Formula	Symmetry	Case	Method	Result	experimental value
In4Ga3Sb7	No. 8	-	DFT-r2SCAN	lattice constant a 7.816 Å; lattice constant b 4.506 Å; lattice constant c 25.99 Å	-
Cs2NaTlF6	Fm-3m	Au substituting for Tl, 1 in 4	DFT-r2SCAN	lattice constant a 8.969 Å; mean distance from the doped site to its 6 nearest neighbours 2.132 Å; change in volume per atom -0.781 %	-
NiAl2O4 (nickel aluminate)	No. 141	Te_{Ni}, site fraction 1/4	DFT-PBEsol	lattice constant a 5.765 Å; lattice constant c 8.291 Å; mean distance from the doped site to its 4 nearest neighbours 2.130 Å; change in volume per atom 4.772 %	-
antiperovskite La3InO	-	-	DFT-r2SCAN	lattice constant a 5.085 Å	a = 5.072 Å (X-ray powder diffraction)
PdNi4In	No. 216	Cu_{Ni}, with 3.12% copper	DFT-r2SCAN	lattice constant a 6.719 Å; mean distance from the doped site to its 6 nearest neighbours 2.393 Å; change in volume per atom 0.176 %	-
NaHf2N3	No. 164	K_{Na}, site fraction 1/4	DFT-r2SCAN	lattice constant a 3.246 Å; lattice constant c 8.561 Å; mean distance from the doped site to its 6 nearest neighbours 2.677 Å; change in volume per atom 3.474 %	-
HfZr2SnSe8	No. 164	In_{Hf}, site fraction 1/4	r2SCAN+D3(BJ)	lattice constant a 3.799 Å; lattice constant c 24.59 Å; mean distance from the doped site to its 6 nearest neighbours 2.743 Å; change in volume per atom -0.251 %	-
Sn2AsTe	No. 160	-	DFT-r2SCAN	lattice constant a 4.124 Å; lattice constant c 23.67 Å	-
RhCu2Al4	No. 65	-	DFT-r2SCAN	lattice constant a 6.086 Å; lattice constant b 8.075 Å; lattice constant c 4.060 Å	-
Pb7S3Se4	No. 12	-	DFT-r2SCAN	lattice constant a 7.453 Å; lattice constant b 4.306 Å; lattice constant c 24.75 Å	-
In5Ga2P3Sb4	No. 8	-	DFT-r2SCAN	lattice constant a 7.542 Å; lattice constant b 4.355 Å; lattice constant c 25.22 Å	-
WMoCu2Al8	No. 149	In_{Al} (next to 6 Al, 3 Cu and 3 W), site fraction 1/24	DFT-r2SCAN	lattice constant a 4.920 Å; lattice constant c 8.516 Å; mean distance from the doped site to its 12 nearest neighbours 2.823 Å; change in volume per atom 1.427 %	-
SrCaAuSi3	No. 69	Pt_{Au}, site fraction 1/4	DFT-r2SCAN	lattice constant a 8.280 Å; lattice constant b 9.028 Å; lattice constant c 14.33 Å; mean distance from the doped site to its 3 nearest neighbours 2.362 Å; change in volume per atom -0.611 %	-
Zr3RuRh2	P-3m1	Ti substituting for Zr (next to 5 Rh and 3 Ru), 1 in 18	DFT-r2SCAN	lattice constant a 4.618 Å; lattice constant c 5.648 Å; mean distance from the doped site to its 8 nearest neighbours 2.765 Å; change in volume per atom -0.881 %	-
V2Ti2O7	No. 12	-	DFT-r2SCAN	lattice constant a 6.216 Å; lattice constant b 8.449 Å; lattice constant c 5.092 Å; density 3.892 g/cm³; mean distance to the nearest neighbour 1.857 Å; β of the conventional cell 98.83 °	-
zinc-blende cadmium sulfide	-	Se_{S}, site fraction 1/16	DFT-PBEsol	lattice constant a 5.848 Å; mean distance from the doped site to its 4 nearest neighbours 2.619 Å; change in volume per atom 0.822 %	-
L12 MnNi3	No. 221	Si_{Ni}, site fraction 1/24	DFT-r2SCAN	lattice constant a 3.548 Å; mean distance from the doped site to its 12 nearest neighbours 2.508 Å; change in volume per atom -0.002 %	-
AgMnSnSe4	No. 74	-	DFT-PBEsol	lattice constant a 7.509 Å; lattice constant b 7.811 Å; lattice constant c 10.92 Å	-
ZnGa2SnN4	No. 25	-	DFT-PBEsol	lattice constant a 3.279 Å; lattice constant b 6.544 Å; lattice constant c 4.630 Å; density 6.345 g/cm³; mean distance to the nearest neighbour 1.963 Å; mean distance from Ga to its 4 nearest neighbours 1.966 Å	-
Hf5In3	No. 193	W_{Hf} (8-fold site), site fraction 1/20	DFT-r2SCAN	lattice constant a 8.378 Å; lattice constant c 5.737 Å; mean distance from the doped site to its 8 nearest neighbours 2.866 Å; change in volume per atom -1.364 %	-
HfRh6Sb	No. 123	-	DFT-r2SCAN	lattice constant a 5.538 Å; lattice constant c 3.929 Å	-
VRh6Ga	No. 123	-	DFT-r2SCAN	lattice constant a 3.794 Å; lattice constant c 7.567 Å	-
MgZn5S5Te	No. 156	-	DFT-r2SCAN	lattice constant a 3.928 Å; lattice constant c 19.34 Å	-
TiAl2	No. 141	Ni_{Al} (next to 8 Al and 4 Ti), site fraction 1/16	DFT-r2SCAN	lattice constant a 3.925 Å; lattice constant c 24.07 Å; mean distance from the doped site to its 12 nearest neighbours 2.756 Å; change in volume per atom -1.663 %	-